Computed values

Within AM05, MgIn2P2 (P6_3/mmc, No. 194) is found to have a mean density of states in a window of roughly ±0.2 eV centred on EF of 0.066 states/eV per atom. Within PBEsol, Fe2AlB2 (Cmmm) (+2.4% uniaxial strain along [100]) is found to have a mean density of states in a window of roughly ±0.2 eV centred on EF of 0.512 states/eV per atom, a spin polarization P close to the Fermi level of -10.04 %, a largest local magnetic moment (spin contribution) of 1.212 μ_B, a strain energy of 5.238 meV/atom and a uniaxial stress (+ tensile, − compressive) of 7.912 GPa. Experimentally, unstrained Fe2AlB2 (Cmmm) has an ordered moment of 1.22 μB (for Fe, 5 K, SQUID saturation magnetization per Fe atom). Within r2SCAN, Ti3MoSi4 (Pm) (-4.5% biaxial strain in the (001) plane) is found to have a mean density of states in a window of roughly ±0.2 eV centred on EF of 0.544 states/eV per atom, a strain energy of 60.47 meV/atom and an average in-plane stress (tensile positive) of -14.37 GPa. TaCoAl5 (P4/mmm) was studied in BEEF-vdW, where its mean density of states in a window of roughly ±0.2 eV centred on EF equals 0.493 states/eV per atom. Within AM05, Fe3Sn (P6_3/mmc, No. 194) (spins 120° order) is found to have a mean density of states in a window of roughly ±0.2 eV centred on EF of 1.662 states/eV per atom, a largest local magnetic moment (spin contribution) of 1.830 μ_B and a ΔE vs. the FM-start solution of 235.6 meV per Fe atom. As measured, Fe3Sn (P63/mmc) has an ordered moment of 2.2 μB (for Fe, saturation magnetisation). GaAlNBi (Pmn2_1, No. 31) was studied in rev-vdW-DF2, where its mean density of states in a window of roughly ±0.2 eV centred on EF equals 0.313 states/eV per atom. Within r2SCAN, SrMg2Hg6 (Immm) (+1.2% biaxial strain in the (001) plane) is found to have a mean density of states in a window of roughly ±0.2 eV centred on EF of 0.327 states/eV per atom, a strain energy of 1.259 meV/atom and an average in-plane stress (tensile positive) of 0.629 GPa. Hf2InP (P6_3/mmc, No. 194) (+1.5% biaxial strain in the (0001) plane) was studied in AM05, where its mean density of states in a window of roughly ±0.2 eV centred on EF equals 0.309 states/eV per atom. Within HSE06, Y2ZnAl (P4/mmm) is found to have a mean density of states in a window of roughly ±0.2 eV centred on EF of 0.363 states/eV per atom and an avg. Fermi velocity vF of 5.473 10⁵ m/s. Within PBEsol, TaCr3Al2C2 (P3m1, No. 156) is found to have a mean density of states in a window of roughly ±0.2 eV centred on EF of 0.736 states/eV per atom, a shear modulus (VRH average) of 137.1 GPa, a Young's modulus (Voigt–Reuss–Hill average) of 334.1 GPa, a stiffness matrix element C11 of 373.9 GPa, a stiffness matrix element C12 of 93.84 GPa and a stiffness matrix element C13 of 122.8 GPa. Within WC, PdCu2Cd2 (R-3m, No. 166) is found to have a mean density of states in a window of roughly ±0.2 eV centred on EF of 0.315 states/eV per atom. LaFe2CoC (P4/mmm) was studied in HSE06 (remark: doubtful: the cell isn't fully relaxed), where its mean density of states in a window of roughly ±0.2 eV centred on EF equals 0.211 states/eV per atom, its spin polarization P close to the Fermi level equals -60.15 %, its stiffness matrix element C11 equals 159.7 GPa, its stiffness matrix element C12 equals 147.9 GPa, its stiffness matrix element C13 equals 74.52 GPa and its stiffness matrix element C33 equals 129.7 GPa. CaInSn (P63/mmc) (at 2 GPa) was studied in r²SCAN-L, where its mean density of states in a window of roughly ±0.2 eV centred on EF equals 0.328 states/eV per atom. Within HSE06, Zr6GaP2 (P-62m, No. 189) (+3% biaxial strain in the (0001) plane, other dimensions held) is found to have a mean density of states in a window of roughly ±0.2 eV centred on EF of 0.234 states/eV per atom, a strain energy of 34.29 meV/atom and an average in-plane stress (tensile positive) of 8.940 GPa. Within optB88-vdW, SrNiCuZn (R3m, No. 160) is found to have a mean density of states in a window of roughly ±0.2 eV centred on EF of 0.465 states/eV per atom and an avg. Fermi velocity vF of 5.165 10⁵ m/s. SrNiAl2 (Cmcm, No. 63) was studied in PBEsol, where its mean density of states in a window of roughly ±0.2 eV centred on EF equals 0.505 states/eV per atom, its shear modulus (VRH average) equals 40.10 GPa, its Young's modulus (Voigt–Reuss–Hill average) equals 98.15 GPa, its Poisson's ratio (Voigt–Reuss–Hill average) equals 0.224, its longitudinal wave speed cL in a polycrystal equals 5.235 km s⁻¹ and its speed of sound (shear waves, polycrystal) equals 3.123 km s⁻¹.